titanium monosilicide in #65, -1.5% biaxial strain in the (001) plane by r2SCAN → D(E) averaged from about 0.2 eV below to about 0.2 eV above EF 0.499 states/eV per atom, energy difference ΔE with respect to the unstrained lattice 4.711 meV per atom, average in-plane normal stress (+ tensile, − compressive) -3.447 GPa
Co2Zr in #227, +1.5% biaxial strain in the (001) plane by LDA → D(E) averaged from about 0.2 eV below to about 0.2 eV above EF 1.272 states/eV per atom
TiCuBaO4 in #107, at 8 GPa by PBEsol → calculated E_gap 0.0 eV
VHfO4 in #65 by PBE → formation energy -2.9 eV/atom
Sn2CuAgNi4 in #166 by revPBE → calculated E_gap 0.0 eV
Ru4Ge3Si in #146, +1% biaxial strain in the (0001) plane by r2SCAN → average volume per atom 14 Å^3/atom
SnZrSe4, free-standing 2D crystal, +6% biaxial strain in its plane by PBE+rVV10L → work function Φ 6.2 eV
IrCS4 in P21/c, +1.5% uniaxial strain along [100] by PBE → D(E) averaged from about 0.4 eV below to about 0.4 eV above EF 0.138 states/eV per atom
silicon in #12, +1.6% biaxial strain in the (001) plane by PBE (remark: without LO-TO splitting) → maximum zone-center phonon frequency (no LO-TO splitting) 518 cm-1 [experimental value: unstrained Si (diamond, Fd-3m): highest zone-centre phonon = 519.5 cm⁻¹ (Raman)]
Bi2Ag3SbS6 in #164 by PET-OMat-S (machine-learned potential) → formation energy -0.2 eV/atom
Sn2STe in #123 by PBEsol+U → average volume per atom 28 Å^3/atom
α-PbO2-type GeO2 in Pbcn by PBE → average volume per atom 10 Å^3/atom [experimental value: GeO2 (P42/mnm): volume = 9.26 Å³/atom (diffraction)]
CrTiO3 in #148 by MACE-MPA-0 (machine-learned potential) (remark: without LO-TO splitting) → maximum zone-center phonon frequency (no LO-TO splitting) 543 cm-1
AlScYN3 in #156 by AM05 → formation energy -1.7 eV/atom
TiZr2HfO8 in #21 by mBJ (remark: doubtful) → hole effective mass (harmonic mean over directions) 3.528 mₑ
Ga4NP2As in R3m by MACE-MPA-0 (machine-learned potential) → formation energy -0.2 eV/atom
cubic Na3SbSe4 in I-43m by PBEsol → mass density 4.146 g cm⁻³, nearest-neighbor distance averaged over all atoms 2.707 Å, unit cell dimension a 7.404 Å, mean distance d_avg of the 4 nearest atoms from the Sb site 2.505 Å [experimental value: a = 7.501 Å (diffraction)]
AuAgS in #63, -0.75% biaxial strain in the (001) plane by PBE0@PBE → calculated E_gap 1.8 eV
NiCo2Si6 in #139, +1% uniaxial strain along [110] by PBE → unit cell dimension a 3.811 Å, c-axis lattice parameter 16.08 Å, mass density 4.909 g cm⁻³, nearest-neighbor distance averaged over all atoms 2.316 Å, shortest bond length from Si to its first coordination sphere 2.304 Å, distance from Si to its farthest first-shell neighbor 2.347 Å
NiFe2Co3 in #25 by MACE-MPA-0 (machine-learned potential) → average volume per atom 11 Å^3/atom
α-manganese telluride in #194 by WC → average Fermi velocity 2.804 10⁵ m/s, maximum local spin moment 4.067 Bohr magnetons [experimental value: ordered moment = 4.8 μB (hexagonal NiAs type, for Mn, neutron diffraction)]
cubic strontium titanate in #221, -3% biaxial strain in the (111) plane, other dimensions held by rigid-ion Morse (force field) → energy difference ΔE with respect to the unstrained lattice 31.21 meV per atom, average in-plane normal stress (+ tensile, − compressive) -14.87 GPa
SrFeCO2 in P4/mmm, -0.75% uniaxial strain along [001] by r2SCAN+rVV10 → calculated E_gap 0.0 eV
FeRuBi2O6 in #25 by PBE (remark: doubtful) → net magnetization 0.3 Bohr magnetons per atom